Within r²SCAN, ZnSnAsP (I212121) is found to have a temperature derivative of the energy gap at room temperature of -0.32 meV/K, a band gap ZPR of -54 meV, a band gap renormalization at room temperature of -118 meV, a change in band gap from 0 to 300 K of -64 meV and an average ion-clamped dielectric constant of 11.90.
Rb2UF6 (Cmcm) was studied in r²SCAN+U and HSE06 (remark: has imaginary modes), where its highest polar longitudinal optical phonon frequency equals 501 cm-1.
Ba2ZrSnO6 (Fm-3m) was studied in r²SCAN, where its average second-order on-site IFC of Ba atoms equals 101 N/m, its average second-order on-site IFC of Zr atoms equals 358 N/m, its average second-order on-site IFC of Sn atoms equals 415 N/m and its average second-order on-site IFC of O atoms equals 168 N/m.
Within r²SCAN + SOC, p-type carriers in lead zirconium oxide (PbZrO$_{4}$) (I4$_{1}$md) is found to have a Seebeck coefficient S at room temperature and doping concentration 1e+18 cm⁻³ of 577 uV/K, a Seebeck coefficient S at room temperature and doping concentration 1e+19 cm⁻³ of 380 uV/K, a Seebeck coefficient S at room temperature and doping concentration 1e+20 cm⁻³ of 191 uV/K and a Seebeck coefficient S at room temperature and doping concentration 1e+21 cm⁻³ of 59 uV/K.
When SnF2 (C2/c) is measured, the formation enthalpy is -672.1 kJ/mol (at 298 K, by solution calorimetry). Within r²SCAN, α-SnF2 (C2/c) is found to have a ΔH$_{f}$ of -2.40 eV/atom.
scandium gallium oxide (ScGaO$_{3}$) (P6$_{3}$cm) was studied in r²SCAN, where its electron Fröhlich parameter α$_{e}$ equals 1.53, its electron polaron binding energy equals 123 meV, its conduction-band polaron mass equals 0.60 m₀, its Fröhlich coupling constant α for holes equals 4.73, its polaron binding energy E$_{p}$ (holes) equals 404 meV and its average longitudinal optical (LO) phonon energy equals 79 meV.
P-type carriers in YCuPb intermetallic (P6$_{3}$mc) was studied in HSE06 + SOC, where its Seebeck coefficient S at T = 600 K and doping concentration 1e+18 cm⁻³ equals -27 uV/K, its Seebeck coefficient S at T = 600 K and doping concentration 1e+19 cm⁻³ equals -27 uV/K, its Seebeck coefficient S at T = 600 K and doping concentration 1e+20 cm⁻³ equals -26 uV/K and its Seebeck coefficient S at T = 600 K and doping concentration 1e+21 cm⁻³ equals 14 uV/K.
FeAsP (P21/c) was studied in r²SCAN + SOC (remark: The undoped crystal's own electrons and holes change the coefficient by 10 μV/K or more up to 10¹⁹ per cm³ at 600 K and up to 10²⁰ at 900 K, and the second set's often at heavier doping and lower temperature too. Those values, of which some even have their sign reversed, hang on the gap, and on giving electrons and holes the same relaxation time. r2SCAN usually makes a gap too narrow), where its undoped conductivity-to-relaxation-time ratio in the third most conductive principal direction at room temperature equals 7.2e-05 ×10¹⁸ per Ω m s, its undoped conductivity-to-relaxation-time ratio in the third most conductive principal direction at 600 K equals 0.053 ×10¹⁸ per Ω m s and its undoped conductivity-to-relaxation-time ratio in the third most conductive principal direction at 900 K equals 0.59 ×10¹⁸ per Ω m s.